At the PBEsol level, niobium monoxide in P-6m2 shows a volume of 10.9 Å³ per atom. When NbO (Pm-3m) is measured, the volume is 12.44 Å³/atom (diffraction). According to r2SCAN+SOC, Co3Ni in Pm-3m (pressure: 1.5 GPa) has a density of states within about 0.2 eV of the Fermi level of 0.773 states/eV per atom, a largest spin moment on one atom of 1.926 μB and a largest orbital moment on one atom, in size of 0.071 μB. At the HSEsol level, Pd2B in Pnnm (under uniaxial strain of +2% in the [001] direction) shows a volume of 12.3 Å³ per atom. In the lab, unstrained Pd2B (Pnnm) shows a volume of 12.47 Å³/atom (diffraction). According to optB88-vdW, ZrIrGe in P-6m2 has a volume of 17.1 Å³ per atom. At the PET-OMAD-S+D3(BJ) (machine-learned potential) level, silver aluminum sulfide in P3m1 shows a volume of 17.3 Å³ per atom. As measured, AgAlS2 (P3m1) has a volume of 18.14 Å³/atom (diffraction). At the PBEsol level, RbPBr6 in C2/m shows an elastic Debye temperature of 103.2 K. At the PBEsol level, SrRuSi3 in I4mm shows a lowest optical phonon at the zone centre (negative if imaginary) of 142.0 cm⁻¹, a resistivity from phonons at 300 K (in the basal plane) of 25.82 μΩ cm, a resistivity from phonons at 300 K (along c) of 35.43 μΩ cm, an electron-phonon coupling constant λ of 0.467 and an electrons' mean free path at 300 K of 5.838 nm. At the LDA (VWN) level, BaGeF4 in Amm2 shows a computed band gap of 3.63 eV. According to r²SCAN, ZnIn2 in I4/mcm has a formation energy of 0.03 eV per atom. At the optB88-vdW level, Nb6CN5 in P-6m2 shows a volume of 11.1 Å³ per atom. At the rev-vdW-DF2 level, ZrMo2N3 in R32 (remark: doubtful: it includes the strain energy of another functional's geometry) shows a formation energy of -0.92 eV per atom. According to r²SCAN, KInS3 in Cmc21 (remark: without LO-TO splitting) has a highest zone-center phonon of 458 cm⁻¹. According to SCAN+rVV10, Cs2InAs in Amm2 (remark: doubtful) has an electron effective mass of 0.85 electron masses. At the r2SCAN+D3(BJ)-ATM level, Sr5Ca3N4Se in Cm shows a volume of 25.3 Å³ per atom. At the PBEsol level, La2GaAl2Ge in P-6m2 (+1% biaxial strain in the (0001) plane) shows a lowest optical phonon at the zone centre (negative if imaginary) of 50.89 cm⁻¹. At the r²SCAN level, GaAl6As5P2 in R3m (remark: without LO-TO splitting) shows a highest zone-center phonon of 450 cm⁻¹. At the r2SCAN+rVV10 level, Sr2CaAg in P4mm shows a volume of 38.2 Å³ per atom. According to HSE06, Y3Sc2InN6 in C2/m (+3.6% uniaxial strain along [010]) has a computed smallest direct gap of 1.694 eV. At the PBEsol level, Ba2CuIrGe6 in Amm2 shows an elastic Debye temperature of 283.2 K. According to DD-RSH-CAM, In4P3As in P3m1 (+2.4% uniaxial strain along [0001]) has a computed smallest direct gap of 0.843 eV. At the rev-vdW-DF2 level, FeTaTeSe2 in Pm (remark: not the ground state; doubtful: it includes the strain energy of another functional's geometry) shows an energy of mixing from FeTaTe3 and FeTaSe3 in the P21/m structure of 21.26 meV/atom. At the PBEsol level, Ba2SrSO6 in Fm-3m shows a volume of 13.4 Å³ per atom. At the PBEsol+D3(BJ) level, MgZn2Al3 in Cmmm (at the lattice parameters of MgZn2Ga3) shows a density of states within about 0.2 eV of the Fermi level of 0.350 states/eV per atom. At the PBEsol level, InAuSb2 in Cmmm (remark: without LO-TO splitting) shows a highest zone-center phonon of 152 cm⁻¹. According to PET-OMat-S (machine-learned potential), Sr2MnO2Cl2 in I4/mmm (remark: without LO-TO splitting) has a highest zone-center phonon of 499 cm⁻¹. At the SevenNet-l3i5 (machine-learned potential) level, Sr2MgCdAl8 in Immm shows a transverse speed of sound in a polycrystal of 2.413 km/s and an elastic Debye temperature of 284.7 K. According to PBEsol, Ni3Au2Bi in P-6m2 has a volume of 16.5 Å³ per atom. At the CHGNet 0.3.0 (machine-learned potential) level, L12 TiIr3 in Pm-3m (at 10 GPa) shows a lowest optical phonon at the zone centre (negative if imaginary) of 79.62 cm⁻¹. According to HSE06, RbBa2TaO5 in Immm (biaxially strained by +0.8% in the (010) plane) has a computed band gap of 4.71 eV. According to N12, CaZnSi in I41md has a volume of 20.0 Å³ per atom. According to optB88-vdW, Mg3Cd3HfO8 in C2/m has a formation energy of -2.35 eV per atom. According to r2SCAN0, CsGeSbCl6 in P312 has a computed band gap of 4.85 eV.